compound  symmetry  functional  bulk modulus [GPa]  observed
Al<sub>2</sub>Be<sub>2</sub>CSe<sub>3</sub>  P-4m2, no. 115  r2SCAN meta-GGA  95  -
AgIRb<sub>2</sub>  P4/mmm, no. 123  r2SCAN+rVV10  11  -
AsNa<sub>3</sub>Te<sub>3</sub>  P2<sub>1</sub>3, no. 198  r2SCAN+rVV10  18  -
Rb3C6F2  P-3m1  r2SCAN meta-GGA  62  -
B<sub>4</sub>GeNTi<sub>4</sub>  P-6m2, no. 187  r2SCAN meta-GGA  220  -
Na<sub>3</sub>O<sub>14</sub>V<sub>5</sub>  P-1, no. 2  r2SCAN+rVV10  38  -
NiO<sub>3</sub>Pt  Pna2<sub>1</sub>, no. 33  r2SCAN+U  226  -
CsIn<sub>2</sub>P<sub>3</sub>Zn  Ama2, no. 40  r2SCAN meta-GGA  54  -
BeNi<sub>2</sub>  I4/mcm, no. 140  r2SCAN meta-GGA  202  -
Ba<sub>3</sub>Se<sub>8</sub>V<sub>2</sub>  I-43d, no. 220  r2SCAN meta-GGA  21  -
FeCoB2  Pmc21  DFT (PBEsol)  323  -
AgP<sub>12</sub>Rh<sub>4</sub>  Im-3, no. 204  r2SCAN+rVV10  167  -
Sc2Mg14N3  P-3m1  r2SCAN meta-GGA  56  -
CLu<sub>2</sub>Sn  R-3m, no. 166  DFT (PBEsol)  91  -
Ge<sub>2</sub>Pd  Fm-3m, no. 225  r2SCAN meta-GGA  111  -
Al<sub>4</sub>C<sub>3</sub>O<sub>3</sub>Sc<sub>2</sub>  P-6m2, no. 187  r2SCAN+rVV10  191  -
Be<sub>7</sub>Cu<sub>5</sub>Ni  R3m, no. 160  r2SCAN meta-GGA  154  -
Ba2Sc2SnS6  P-1  r2SCAN meta-GGA  40  -
InI3  C2/m  r2SCAN meta-GGA  9  -
B<sub>2</sub>O<sub>5</sub>Si  P3<sub>1</sub>21, no. 152  r2SCAN meta-GGA  36  -
MnTe<sub>2</sub>  P-3m1, no. 164  r2SCAN meta-GGA  28  MnTe2 (Pa-3): bulk modulus 34.6 GPa (high-pressure neutron powder diffraction)
NaCaN4  P4/mmm  DFT (PBEsol)  56  -
FeCoNi2  I4/mmm  r2SCAN meta-GGA  209  -
perovskite HgO<sub>3</sub>Ti  R-3c, no. 167  r2SCAN meta-GGA  205  -
Li<sub>6</sub>O<sub>4</sub>Zn  P4<sub>2</sub>/nmc, no. 137  r2SCAN meta-GGA  95  -
Ba<sub>2</sub>LaN<sub>4</sub>P  P2<sub>1</sub>/m, no. 11  r2SCAN meta-GGA  64  -
Mg<sub>3</sub>N<sub>3</sub>OW  Pm-3m, no. 221  r2SCAN meta-GGA  240  -
K<sub>2</sub>LiO<sub>4</sub>V  C2/m, no. 12  r2SCAN meta-GGA  41  -
K2TaSbO6  P23  r2SCAN meta-GGA  94  -
As<sub>4</sub>CdZn  F222, no. 22  r2SCAN+rVV10  52  -
LaN<sub>2</sub>O<sub>4</sub>SrTaZr  P2<sub>1</sub>, no. 4  r2SCAN meta-GGA  179  -
As<sub>3</sub>CaGaSi  Cc, no. 9  r2SCAN+rVV10  59  -